Within LDA, Pt5AlGe (P4/mmm) is found to have a V/N of 15.1 A^3/atom. Within PBEsol, CsIF2 (R-3m) is found to have a V/N of 32.3 A^3/atom. Within r2SCAN, VMo3Au2 (P1) is found to have a V/N of 15.8 A^3/atom. BaSrY2O5 (P-1) (-0.75% biaxial strain in the (001) plane) was studied in PBEsol, where its V/N equals 16.2 A^3/atom. Within LDA, TiMn2Fe5 (I4/mmm) (at 10 GPa) (remark: doubtful) is found to have a V/N of 10.1 A^3/atom. Mn6SiGeC2 (I-42m) (+2% biaxial strain in the (001) plane) was studied in HSE06 (remark: doubtful: it relaxed to a cell whose proportions differ from the given one's by over 8%), where its V/N equals 14.5 A^3/atom. Within rVV10, C28H32ZnO9 (C2) (remark: doubtful: the cell isn't fully relaxed) is found to have a V/N of 8.9 A^3/atom. ordered Hg0.2Zn0.8S0.4Te0.6 (R3m) (biaxially strained by +1% in the (0001) plane) was studied in PET-OMAD-S (machine-learned potential), where its V/N equals 25.8 A^3/atom. Within r2SCAN, YZn2In (Cmcm) is found to have a V/N of 20.2 A^3/atom. Co2CrGaO6 (R3) (biaxially strained by +1.6% in the (0001) plane) was studied in MACE-MPA-0 (machine-learned potential), where its V/N equals 9.9 A^3/atom. As measured, unstrained Ca3WO6 (P21/c) has a volume of 12.91 Å³/atom (diffraction). Ca3WO6 (P21/c) (+1.2% uniaxial strain along [100]) was studied in PBEsol, where its V/N equals 12.8 A^3/atom. Co3Pd2Fe3 (P3m1) was studied in r2SCAN+rVV10, where its V/N equals 12.5 A^3/atom. Within r2SCAN-L, Zr3Pt2Si4 (C2/m) is found to have a V/N of 16.8 A^3/atom. Within LDA, Co5Al4Si (P4/mmm) (remark: doubtful) is found to have a V/N of 10.7 A^3/atom. In the lab, PbWO4 (I41/a) shows a volume of 14.91 Å³/atom (diffraction). PbWO4 (I41/amd) was studied in LAK, where its V/N equals 17.6 A^3/atom. LaFe2AlO6 (P4/mmm) was studied in SevenNet-l3i5 (machine-learned potential), where its V/N equals 11.8 A^3/atom.